DFT results

MgZn6O7 (Imm2) by DFT-LDA => atomic volume 11.4 Å^3/atom
Na2NiTiO4 (P2/m), +1.5% (100) biaxial strain by DFT (PBE) => atomic volume 10.9 Å^3/atom
Ba2SnTiO6 (Fm-3m), +2% uniaxial deformation along [001] by DFT (PBEsol) => atomic volume 13.5 Å^3/atom
orthorhombic KNbO3 by DFT (PBEsol) => atomic volume 12.8 Å^3/atom [measured: volume = 12.94 Å³/atom (diffraction)]